Simulation summary

DFT (r2SCAN) predicts that ordered Al$_{2}$Sn$_{0.5}$Ge$_{0.5}$Te (No. 82) has a formation enthalpy of -0.21 eV atom⁻¹.

hybrid DFT (HSE06) gives the (10-10) Rb2LiCrI6 surface (P-3m1, No. 164) (thickness t = 6.8 Å) a surface energy of 0.06 J/m^2.

hybrid DFT (HSE06) gives a Pb-on-Ga substitution ($\mathrm{Pb_{Ga}}$) (site 2 of 4) in ordered Ga$_{0.8}$Al$_{0.2}$P$_{0.6}$Sb$_{0.4}$ (No. 8) (on 1 of 12 sublattice sites) a calculated maximum gap around the Fermi energy of 0.461 eV and a calculated HOMO-LUMO energy gap ΔE$_{HL}$ of 0.000 eV.

DFT-PBEsol gives the (110) surface of AuMoTi$_{2}$ (No. 123) (9.1 Å thick film) a work function of 4.47 eV.

WC predicts that La$_{3}$N$_{3}$Ni$_{2}$P$_{2}$ (No. 139) has an electronic density of states near the Fermi level (within about 0.2 eV) of 0.337 states/eV per atom.

hybrid DFT (HSE06) gives the (100) surface of BFeY (No. 129) (7.0 Å thick film) (remark: doubtful) a work function of 3.48 eV.

r2SCAN+SOC gives a neutral H interstitial ($\mathrm{H_{i}}$) in Ir$_{7}$Zr (No. 225) (iridium-rich, 32 atoms/cell) an energy of formation of 0.81 eV.

hybrid DFT (HSE06) predicts that the (100) surface of LaMgSn (No. 129) (4.6 Å thick film) has a calculated energy gap of 0.00 eV.

Stillinger-Weber (force field) gives Hg$_{3}$Se$_{2}$Te (No. 6) a shear modulus (VRH average) of 16.80 GPa, a Hill-averaged Young's modulus of 45.13 GPa, a frequency of the highest optical mode at Γ in the computed cell of 209.8 cm⁻¹, a mixing energy relative to HgSe and HgTe in the R3m structure of 8.672 meV/atom, a Hill-averaged Poisson ratio of 0.343 and a polycrystalline longitudinal sound velocity of 2.926 km s⁻¹.

HSE12 gives the (100) surface of InRh$_{3}$ (No. 59) (4.5 Å thick film) (remark: doubtful: it includes the strain energy of another functional's geometry) a surface energy of 1.42 J/m^2.

r2SCAN+rVV10 gives Ba2CoGe2O7 (P-421m) a maximum spin magnetic moment on a single atom of 2.549 μ_B. Measurements on it find an ordered moment of 2.81 μB (for Co, extrapolated to 0 K, by neutron diffraction, on a single crystal).

SG4 gives the (10$\bar{1}$0) surface of Al$_{2}$Cu$_{3}$Ti (No. 194) (3.5 Å thick film) an electronic density of states near the Fermi level (within about 0.2 eV) of 0.803 states/eV per atom.

BLYP gives a neutral F vacancy ($\mathrm{V_{F}}$) (2-fold site) in CsCOF$_{3}$ (cesium trifluoromethanolate) (No. 14) (24-site supercell) a M$_{tot}$ per cell of 1.001 μ_B and a maximum spin magnetic moment on a single atom of 0.317 μ_B.

DFT (r2SCAN) gives the (100) surface of MnNi$_{3}$ (No. 139) (5.3 Å thick film) a work function of 4.59 eV.

DFT (r2SCAN) gives a neutral La vacancy ($\mathrm{V_{La}}$) in Cu$_{4}$LaRh$_{2}$ (No. 139) (28-site supercell) an electronic density of states near the Fermi level (within about 0.4 eV) of 0.750 states/eV per atom.

DFT-PBEsol gives the (010) surface of CoNiSi$_{2}$ (No. 26) (17.3 Å thick film) a surface energy of 3.29 J/m^2.

DFT (r2SCAN) gives a Bi-on-Sn substitution ($\mathrm{Bi_{Sn}}$) in Sb$_{2}$SnTe$_{4}$ (No. 166) (on 1 of 4 sublattice sites) (remark: doubtful: it includes the strain energy of another functional's geometry) a substitution energy of 0.66 eV.

hybrid DFT (HSE06) predicts that a neutral O self-interstitial ($\mathrm{O_{i}}$) in O$_{4}$TaV (No. 13) (24-site supercell) (remark: doubtful) has a calculated maximum gap around the Fermi energy of 1.650 eV.

OFR2 gives an Au-on-Pt substitution ($\mathrm{Au_{Pt}}$) in CaLaPt$_{4}$ (No. 216) (on 1 of 16 sublattice sites) an electronic density of states near the Fermi level (within about 0.4 eV) of 0.551 states/eV per atom.

DFT-PBEsol predicts that neutral Sb on the Ga site ($\mathrm{Sb_{Ga}}$) (3-fold site) in B$_{5}$Ga$_{2}$P$_{6}$Sb (No. 160) (42-site supercell) (remark: doubtful: the cell's symmetry or starting geometry may have kept it from a lower structure) has an electronic density of states near the Fermi level (within about 0.4 eV) of 0.146 states/eV per atom.

DFT (r2SCAN) gives the (10-10) surface of YScPd2Ga2 (P-3m1) (11.4 Å film) an electronic density of states near the Fermi level (within about 0.2 eV) of 0.710 states/eV per atom.

PBEsol+SOC gives a neutral In vacancy in HfPd6In (P4/mmm) (32-atom cell) an electronic density of states near the Fermi level (within about 0.4 eV) of 0.679 states/eV per atom.

DD-r2SCANH gives Sb substituting for Se (next to 3 W) in WMoS2Se2 (P3m1) (12.5% Sb) (remark: doubtful) a M$_{tot}$ per cell of 0.500 μ_B and a maximum spin magnetic moment on a single atom of 0.104 μ_B.

DFT (r2SCAN) gives a neutral Mn vacancy in MnIr4Ga3 (I4/mmm) (32-atom cell) an average outward breathing displacement of the defect's nearest neighbours of -0.043 Å and a maximum host-atom displacement of 0.097 Å.